{"compound": "HfW2N", "space_group": "P4/nmm", "method": "DFT (r2SCAN)", "formation energy per atom [eV atom⁻¹]": -0.89}
{"compound": "Cu2Te3", "space_group": "P-3m1", "method": "r2SCAN+rVV10", "cell volume per atom [Å³/atom]": 23.3}
{"compound": "LiTh3AsO5", "space_group": "R-3m", "method": "hybrid DFT (HSE06)", "calculated bandgap [eV]": 2.12}
{"compound": "YbGa", "space_group": "Cmcm", "method": "DFT (r2SCAN)", "calculated bandgap [eV]": 0.00}
{"compound": "Na2C2O4", "space_group": "Fddd", "method": "DFT (r2SCAN)", "cell volume per atom [Å³/atom]": 12.3, "experiment": "Na2C2O4 (P21/c): volume = 11.71 Å³/atom (140 K, diffraction)"}
{"compound": "Sm3BiO7", "space_group": "Amm2", "method": "DFT (r2SCAN)", "remark": "4f moments left out", "net magnetic moment μ [Bohr magnetons per atom]": 0.00}
{"compound": "CoBe2Al", "space_group": "I4/mmm", "method": "DFT (r2SCAN)", "formation energy per atom [eV atom⁻¹]": -0.16}
{"compound": "Li3MgAu2In2", "space_group": "P-4m2", "method": "DFT (r2SCAN)", "lowest plasma energy ħω_p over all polarisations [eV]": 7.01, "fraction of incident solar radiation absorbed by a flat surface [%]": 25, "localised surface plasmon Q factor (−ε_1/ε_2) for 633 nm light": 3.60, "633 nm reflectivity [%]": 86, "visible light transmission (VLT) at 10 nm film thickness [%]": 72, "633 nm reflectivity contrast between light polarizations [points]": 1}
{"compound": "NaZrO(BO3)", "space_group": "Pnma", "method": "DFT (r2SCAN)", "crystallographic density D_x [g/cm3]": 3.60, "energy relative to the most stable decomposition products [meV atom⁻¹]": 91, "E_coh per atom [eV atom⁻¹]": 6.38}
{"compound": "NaGaH4", "space_group": "Cmcm", "method": "DFT (r2SCAN)", "cell volume per atom [Å³/atom]": 13.0, "experiment": "volume = 13.32 Å³/atom (diffraction)"}
{"compound": "CaAlSi", "space_group": "P63/mmc", "method": "isotropic Eliashberg theory in PBEsol", "superconducting transition temperature from isotropic Eliashberg theory [K]": 3.5, "experiment": "CaAlSi (phase not stated): superconducting temperature = 7.8 K"}
{"compound": "LaPd3H4", "space_group": "Pm-3m", "method": "DFT (r2SCAN)", "formation energy per atom [eV atom⁻¹]": -0.17}